First-principles data

- VFe14Ge (space group Cmmm): r2SCAN meta-GGA site moments (V) -1.74 μB, site moments (Ge) -0.07 μB
- CuPtCrO6 (space group C2/c): r2SCAN+U site moments (Cu) 0.79 μB, site moments (Pt) 0.30 μB, site moments (Cr) -1.69 μB
- C16H28CuN4O14 (space group P-1): r2SCAN+rVV10 site moments (Cu) 0.70 μB
- Ba2MnGaTe5 (space group Cmc21): r2SCAN+rVV10 site moments (Mn) 4.18 μB
- Mn2Co2NiPtAl2 (space group P-4m2): r2SCAN meta-GGA site moments (Mn) 3.45 μB, site moments (Ni) 0.66 μB, site moments (Pt) 0.22 μB, site moments (Al) -0.08 μB
- SrCo2F6 (space group P-31m): r2SCAN+U site moments (Co) 2.65 μB, site moments (F) 0.06 μB
- NbMnCo2 (space group Fm-3m): r2SCAN meta-GGA site moments (Nb) -0.21 μB, site moments (Mn) 3.57 μB, site moments (Co) 1.47 μB
- CuMg30FeO32 (space group P4/mmm): r2SCAN+U site moments (Cu) 0.67 μB, site moments (Fe) 3.39 μB
- La2Rh2AsPO2 (space group P4mm): r2SCAN meta-GGA site moments (Rh) 0.25 μB
- Zr3Zn2O (space group P4132): r2SCAN meta-GGA site moments (Zr) 0.08 μB
- V2RuPt8 (space group C2/m): r2SCAN meta-GGA site moments (V) 1.25 μB, site moments (Ru) -1.31 μB
- Tl2Cu2CrSe4 (space group C2/m): r2SCAN meta-GGA site moments (Cu) -0.04 μB, site moments (Cr) 2.99 μB
- CsFeSbF6 (space group P1): r2SCAN+U site moments (Fe) 3.36 μB
- Tl2BaMnCl6 (space group P21/c): r2SCAN+U+rVV10 site moments (Mn) 4.50 μB
- Mn2FeMoO6 (space group P1): r2SCAN+U site moments (Fe) 3.88 μB, site moments (Mo) -0.41 μB; vs measured: Mn2FeMoO6 (R3): ordered moment = 3.4 μB (for Fe, 10 K, powder neutron diffraction), ordered moment = 1.1 μB (for Mo, 10 K, powder neutron diffraction)
- L10 CoNi (space group P4/mmm): r2SCAN meta-GGA site moments (Co) 2.00 μB, site moments (Ni) 0.78 μB; vs measured: CoNi (Fm-3m): ordered moment = 1.8 μB (for Co, neutron diffraction), ordered moment = 0.6 μB (for Ni, neutron diffraction)
- Ba8In2Ge (space group C2/m): r2SCAN meta-GGA site moments (In) -0.07 μB, site moments (Ge) -0.10 μB
- antiperovskite Ce3AlN: r2SCAN meta-GGA site moments (Ce) 0.77 μB, site moments (Al) -0.11 μB, site moments (N) -0.08 μB
- Fe3NiRh4 (space group Pmmm): r2SCAN meta-GGA site moments (Ni) 1.01 μB
- NaNp2F8 (space group P-1): r2SCAN+U site moments (Np) 3.06 μB
- Sr3Fe2PtO9 (space group P-3m1): r2SCAN+U site moments (Fe) 3.69 μB, site moments (Pt) 0.43 μB
- Ag2MnAsS4 (space group I-4): r2SCAN meta-GGA site moments (Mn) 3.98 μB, site moments (As) -0.05 μB, site moments (S) -0.08 μB
- VWMoCr (space group F-43m): r2SCAN meta-GGA site moments (V) -0.85 μB, site moments (W) -0.29 μB, site moments (Mo) 0.31 μB, site moments (Cr) 1.37 μB
- BaCo2SbF8 (space group P-1): r2SCAN+U site moments (Co) 2.23 μB